Simulation summary

According to r²SCAN, MoCrSi2 (P2_1, No. 4) has a minimum distance from Cr to its nearest neighbors of 2.319 Å and a longest Cr–X distance (X = first-shell neighbor) of 2.935 Å. According to PET-OMat-S (machine-learned potential), Ni3In2Sb2 (C2/m, No. 12) ((001) in-plane biaxial strain of +3%, no out-of-plane cell relaxation) has a strain energy Es of 18.80 meV atom⁻¹ and a mean in-plane normal stress in the tension-positive convention of 5.024 GPa. At the vdW-DF-cx level, InGa3Te2Se2 (P3m1) shows a bulk modulus K of 26 GPa. According to rSCAN, Hf3TiCN3 (P4mm, No. 99) has a DOS near EF (about ±0.2 eV) of 0.309 states/eV per atom. According to vdW-DF-cx, CaFeOS (Cmc2_1, No. 36) (ε_biax = -1% in the (001) plane) has a net magnetic moment μ of 0.0 μB per atom. At the PET-OMat-S (machine-learned potential) level, HgBeS2 (P3m1, No. 156) shows a C44 of 30.45 GPa. At the r²SCAN level, AlInGa2O6 (P-3m1, No. 164) (ε_biax = -0.75% in the (10-10) plane) (remark: doubtful: it includes the strain energy of another functional's geometry) shows a strain energy Es of -1.343 meV atom⁻¹. According to PBEsol+D3, zinc-blende BeSe (F-43m) has a bulk modulus K of 82 GPa. Experiment gives BeSe (F-43m) a bulk modulus of 92.2 GPa (zinc blende (B3), powder, 300 K). According to LDA, Pt2Se3Te (P-3m1) has a mean atomic volume of 21 Å3/atom. According to GGA-PBEsol, InScN2 (P3m1) (-1% uniaxial strain along [1-100]) has a total (electronic + ionic) dielectric constant of 13. At the vdW-DF2 level, TaCu (Pm-3m, No. 221) shows an energy difference ΔE with respect to the P63/mmc phase of -400.4 meV atom⁻¹. According to GGA-PBEsol, B2 AgCd has a density of 10.06 g/cm3, an average distance from each atom to its closest neighbor of 2.869 Å, a length of lattice vector a of 3.313 Å and an average distance from the Ag site to its 8 nearest neighbors of 2.869 Å. Measurements on AgCd (Pm-3m) find a = 3.33 Å (β', CsCl type, 298 K).